First-principles data

Crystal & Space group & Method & Result & expt. \\
\hline
YSc2F9 & Cmmm & PBEsol & formation energy -4.00 eV per atom & - \\
InSb & C2/m, no. 12 & PBEsol+D3(BJ) & density of states within about 0.2 eV of the Fermi level 0.514 states/eV per atom; mean Fermi velocity 11.52 10⁵ m/s & - \\
NiSi2 & I4/mmm, no. 139 & r2SCAN & volume 12.5 Å³ per atom & NiSi2 (Fm-3m): volume 13.17 Å³/atom (diffraction) \\
AuScSTe & R3m, no. 160 & PBE+D3(BJ) & formation energy -0.72 eV per atom & - \\